formula & space group & system & theory & remark & result & experimental value \\
\hline
SnPbSeTe & R3m & - & rVV10 & - & unit cell dimension a 4.485 Å; c lattice constant 22.51 Å & - \\
Fe2Ni2B3 & C2/c & - & PBEsol & - & unit cell dimension a 6.371 Å; unit-cell edge length b 4.809 Å; c lattice constant 7.755 Å; β (conventional cell) 103.7 ° & - \\
TaNb3C3 & R3m & neutral C vacancy (site 1 of 3), under +1.5% of biaxial strain in the (0001) plane (on the ordered crystal's own axes), 28-atom cell & PBE & - & average outward displacement of the defect's nearest neighbors 0.038 Å; maximum atomic displacement in the host lattice 0.080 Å & - \\
CuAu-ordered AlGaN$_{2}$ & - & - & WC & - & cell volume per atom 11 Å3/atom & - \\
(110) Fe$_{2}$ScTa surface & Fm$\bar{3}$m, no. 225 & 8.6 Å film & LDA (VWN) & doubtful & computed E$_{g}$ 0.0 eV & - \\
cubic BaCl2 & Fm-3m & Y substituting for Ba, 1 in 8 & WC & - & net spin magnetisation per cell 1 μB; largest local magnetic moment (spin contribution) 0.785 μB & - \\
GeSc2Te4 & I-4m2 & (100) surface, 5.8 Å film & LDA & - & electron affinity (EA) 4.5 eV & - \\
β-silicon nitride & - & substitutional carbon on the nitrogen site (site 1 of 2), 1 in 16 & mBJ & - & computed largest E$_{g}$ near the Fermi energy 2.683 eV; computed energy of the lowest unoccupied state relative to the highest occupied state 2.554 eV & undoped Si3N4 (amorphous): band gap 5.0 eV (stoichiometric) \\
C15 Ir$_{2}$Sc & Fd$\bar{3}$m, no. 227 & substitutional lutetium on the scandium site, 1 in 8 & r²SCAN+rVV10 & doubtful: it includes the strain energy of another functional's geometry & energy of substitution -0.3 eV & - \\
cadmium tin arsenide & R$\bar{3}$m, no. 166 & substitutional aluminum on the tin site, 1 in 7 & optB88-vdW & - & density of states within about 0.4 eV of the Fermi energy 0.514 states/eV per atom & - \\
Mg4Ti2SiGeO12 & R3 & - & PBE & doubtful: the cell and its end members may not have kept one structure & ΔH$_{mix}$ relative to Mg$_{2}$TiGeO$_{6}$ (R3) and Mg$_{2}$TiSiO$_{6}$ (R3) 3.513 meV/atom & - \\
lithium metaborate & P2$_{1}$/c, no. 14 & substitutional nitrogen on the oxygen site (4-fold site), 1 in 16 & r2SCAN & - & energy of substitution 5.2 eV & - \\
(11$\bar{2}$0) hexagonal close-packed yttrium surface & - & 7.2 Å film & PBE & - & computed E$_{g}$ 0.0 eV & bulk Y (α, P63/mmc): band gap 0 eV (a metal, no gap) \\
GeSiTi & F222, no. 22 & - & PBE & - & density of states within about 0.2 eV of the Fermi energy 0.365 states/eV per atom & - \\
double perovskite Ba$_{2}$CoO$_{6}$W & - & - & LDA & - & largest local magnetic moment (spin contribution) 2.569 μB & ordered moment 2 μB (cubic double perovskite, rock-salt ordered, powder, for Co, 2 K, neutron diffraction) \\
In3GaP2As2 & P3m1 & neutral In vacancy (next to 4 P), 32-atom cell, from the pure elements & r2SCAN & doubtful: it includes the strain energy of another functional's geometry & formation energy 4.4 eV & - \\